DFT results

DFT-PBE predicts that monoclinic Hf₂ZrNbN₄ (P2/m) ((001) in-plane biaxial strain of +2.4%) has an average volume per atom of 11.9 Å^3/atom.

DFT-PBEsol predicts that GeSi3O8 (R3m) has an average volume per atom of 18.0 Å^3/atom.

DFT-r2SCAN gives MgHfTa2O8 (P2) an average volume per atom of 11.6 Å^3/atom.

SevenNet-0 (machine-learned potential) gives orthorhombic HfGeO₄ (Pnc2) an average volume per atom of 10.9 Å^3/atom. Experiment gives HfGeO4 (I41/a) a volume of 10.34 Å³/atom (diffraction).